compound  space group  system  measured  theory  result
orthorhombic CuGeO3  #51  -  -  r2SCAN+U+rVV10  spin moment of Cu 0.73 μB
FeB-type LaSi  -  -  formation enthalpy -130 kJ/mol, or -0.65 eV/atom (298 K)  revPBE  formation energy -0.73 eV per atom
Ba3MgTa2O9  P-3m1  -  -  r2SCAN+rVV10  theoretical least direct gap 4.05 eV
CuSe3Br  #53  -  -  GGA-PBEsol  bulk modulus 21 GPa
BaB6  Pm-3m  -  a = 4.28 Å (CaB6 type, X-ray diffraction)  r2SCAN-L  lattice constant a 4.262 Å
AuCl3  #14  -  volume 26.81 Å³/atom (diffraction)  LDA  volume 23.8 Å³ per atom
alpha-Al2O3  R-3c  -  formation enthalpy -1669.8 kJ/mol (α, 298 K)  r²SCAN  formation energy -3.29 eV per atom
YbAgGe  #189  -  a = 7.052, c = 4.139 Å (diffraction)  RPBE  lattice constant a 7.280 Å; lattice constant c 4.324 Å
B33 ZrPt  -  -  formation enthalpy -190 kJ/mol  optB86b-vdW  formation energy -1.12 eV per atom
L12 Fe3Pt  -  -  volume 12.97 Å³/atom (diffraction)  PET-OMat (a learned potential that was trained on PBE), at its own relaxed structure and not DFT's  volume 13.1 Å³ per atom
tetragonal KO2  -  -  formation enthalpy -284.5 kJ/mol, or -0.9829 eV/atom (tetragonal, 298 K)  r2SCAN+D4  formation energy -0.97 eV per atom
gamma-CuI  -  r2SCAN+rVV10 optimized structure  electronic permittivity 5.5 (zincblende)  r²SCAN  electronic permittivity 5.76
CsCl-type FeAl  -  -  ordered moment 0 μB (for Fe)  GGA-PBE  spin moment of Fe 0.73 μB
GdAg2  #139  -  a = 3.728, c = 9.296 Å (MoSi2 type, X-ray diffraction)  BLYP  lattice constant a 3.898 Å; lattice constant c 9.457 Å
LuNi2B2C  #139  -  C11 293.9 GPa (77 K, ultrasonic phase method), C12 163.4 GPa (77 K, ultrasonic phase method)  vdW-DF2  isotropic shear modulus 65.0 GPa; isotropic Young's modulus 172 GPa; isotropic Poisson's ratio 0.323; elastic constant C11 241 GPa; elastic constant C12 132 GPa; elastic constant C13 110 GPa
Rb3Sb2Br9  P-3m1  -  -  GGA-PBE  formation energy -1.15 eV per atom
cubic Laves phase CaAl2  -  -  bulk modulus 47 GPa  B3LYP  bulk modulus 53 GPa
B2 HfCo  Pm-3m  on the r2SCAN structure  -  RPA  cohesive energy 5.61 eV per atom
rock-salt AgF  Fm-3m  -  volume 14.89 Å³/atom (diffraction)  optB86b-vdW  volume 15.1 Å³ per atom
C15 LaRu2  #227  -  a = 7.702 Å (cubic Laves phase, MgCu2 type)  optB88-vdW  lattice constant a 7.710 Å
full-Heusler Pd2MnSn  -  -  saturation moment per atom 1.05 μB  BEEF-vdW  net magnetic moment 1.07 μB per atom
GdRu2  P63/mmc  -  -  HSEsol  spin moment of Gd 7.18 μB; spin moment of Ru 0.73 μB
ThOS  #129  -  band gap 2.22 eV (single crystal, single-crystal optical absorption)  HSEsol  theoretical least direct gap 1.83 eV
α-Nb2C  #62  -  -  vdW-DF-cx  lattice constant a 10.902 Å; lattice constant b 3.078 Å; lattice constant c 4.952 Å